Calculated properties

## KLiTe in Pnma
r2SCAN results
volume per atom: 29.1 Å³/atom
observed: KLiTe (P4/nmm): volume 30.12 Å³/atom (diffraction)

## TiMoCN in I-4m2
PET-MAD-S 1.6 (machine-learned potential) results
lowest zone-centre optic mode frequency (negative when imaginary): -191.9 1/cm

## LaIrPt in Imma
PBEsol results
ρ(300 K): 39.5 μΩ-cm

## Ga2Al2PAs3 in Fmm2, biaxial ε∥ = +1.5%, (001) plane
GFN1-xTB (tight binding) results
volume per atom: 22.8 Å³/atom